MACE-MPA-0 (machine-learned potential) predicts that Ca6 Se3 Te2 in C2/m, no. 12 has an E<sub>f</sub> of -1.64 eV/atom. hybrid DFT (HSE06) predicts that Pd2Cu2InSn in I4mm (-0.8% biaxial strain in the (110) plane) has a density of states N(E) averaged over approximately E<sub>F</sub> ± 0.2 eV of 0.293 states/eV per atom, a strain energy of 1.511 meV atom⁻¹ and an average in-plane stress (tensile positive) of -1.776 GPa. DFT (r2SCAN) predicts that ordered Mg<sub>0.75</sub>Zn<sub>0.25</sub>S<sub>0.75</sub>Se<sub>0.25</sub> in P3m1, no. 156 (remark: without LO-TO splitting) has a highest Γ-point phonon frequency of 396 cm^-1. DFT (PBEsol) predicts that 3C-carborundum ((110) in-plane biaxial strain of +1.5%) has a lowest zone-center optical phonon frequency (negative if imaginary) of 751.6 cm^-1. HISS predicts that hafnium diphosphide in P6/mmm, no. 191 has a calculated bandgap of 0.00 eV. r2SCAN+SOC gives tungsten diphosphide in Cmc2<sub>1</sub>, no. 36 ((001) in-plane biaxial strain of -1%) a volume of 14.6 Å^3/atom. In the lab, unstrained WP2 (Cmc21) shows a volume of 14.64 Å³/atom (diffraction). DD-r2SCANH gives Ge1 Mg1 S4 Zn1 in I-4, no. 82 (uniaxial [110] strain of -2.4%) a calculated bandgap of 4.10 eV. PET-OMAD-S+D3(BJ) (machine-learned potential) gives Be1 Cd1 Hg1 Te3 in Cm, no. 8 a Hill shear modulus of 17.32 GPa, a modulus of elasticity (Hill average) of 46.66 GPa, a VRH Poisson's ratio of 0.347, a v<sub>L</sub> (polycrystal) of 3.289 km/s, a v<sub>t</sub> (polycrystal) of 1.592 km/s and a Debye temperature (elastic) of 174.3 K. DFT (r2SCAN) gives ordered Cs<sub>0.5</sub>Rb<sub>1.5</sub>N<sub>3</sub>I in P4, no. 75 an electron band mass of 0.71 m_e. DFT (PBEsol) gives Br3 Ca1 I3 In2 Pb1 in P1, no. 1 an incompressibility of 17 GPa. DFT (PBEsol) predicts that SrCa2Zn in P4mm has a lowest zone-center optical phonon frequency (negative if imaginary) of 80.29 cm^-1, a phonon contribution to the c-axis resistivity at 300 K of 24.50 μΩ cm and an electron MFP at 300 K of 7.764 nm. PET-OMat-S+D3(BJ) (machine-learned potential) gives Bi4 Cd1 Ga4 Se1 in R3m, no. 160 a lowest zone-center optical phonon frequency (negative if imaginary) of 19.80 cm^-1. rev-vdW-DF2 predicts that La2 Pt1 S1 in R-3m, no. 166 (using the La<sub>2</sub>PtSe cell parameters) has a density of states N(E) averaged over approximately E<sub>F</sub> ± 0.2 eV of 0.754 states/eV per atom and a Fermi velocity averaged over the Fermi surface of 2.610 10⁵ m/s. B3LYP+SOC gives InGa3As2Sb2 in Amm2 (at 6 GPa) (remark: doubtful: the k-mesh, or the interpolation on it, may be too coarse) a calculated bandgap of 0.47 eV. SevenNet-0 (machine-learned potential) predicts that Gd2 Pt1 Ru3 in R-3m, no. 166 has a volume of 18.5 Å^3/atom. LAK predicts that MgHgO2 in P63/mmc has a volume of 13.8 Å^3/atom. DFT (LDA) predicts that BaSrBiF in P4/nmm (remark: without LO-TO splitting) has a highest Γ-point phonon frequency of 207 cm^-1. PBEsol+D3(BJ) predicts that CsRbZn2Bi2 in P-3m1 has a volume of 34.3 Å^3/atom. PBEsol+SOC predicts that Al4 As2 N1 P1 in P-42m, no. 111 (remark: doubtful: it includes the strain energy of another functional's geometry) has an E<sub>f</sub> of -0.53 eV/atom. HISS gives ordered Al<sub>0.5</sub>In<sub>0.5</sub>SiS<sub>3</sub> in Cm, no. 8 (uniaxial [100] strain of -1.2%) a calculated lowest direct bandgap of 2.865 eV. DFT (PBEsol) predicts that η-AuSn<sub>4</sub> in Ccce, no. 68 (uniaxially strained by +1.6% along [100], zero transverse strain) (remark: without LO-TO splitting) has a highest Γ-point phonon frequency of 134 cm^-1. rVV10 predicts that Cu2Bi2O2SSe in P4mm (-2.4% uniaxial strain along [001]) has a calculated lowest direct bandgap of 0.378 eV. In experiments on unstrained BiCuOS0.5Se0.5 (alloy, P4/nmm), the band gap is 0.89 eV (infrared diffuse reflectance). DFT (r2SCAN) predicts that C1 V2 in P-3m1, no. 164 (uniaxial [0001] strain of +1%) has a density of states N(E) averaged over approximately E<sub>F</sub> ± 0.2 eV of 0.409 states/eV per atom, a Fermi velocity averaged over the Fermi surface of 2.306 10⁵ m/s, a strain energy of 1.426 meV atom⁻¹ and a σ<sub>uniaxial</sub> (tensile > 0) of 4.304 GPa. DFT (r2SCAN) predicts that Cs1 K1 Te1 in R-3m, no. 166 has a lowest zone-center optical phonon frequency (negative if imaginary) of 29.95 cm^-1, a mean clamped-ion dielectric constant of 3.299, a polarization-averaged long-wavelength refractive index of 1.816 and an extraordinary minus ordinary refractive index of -0.012.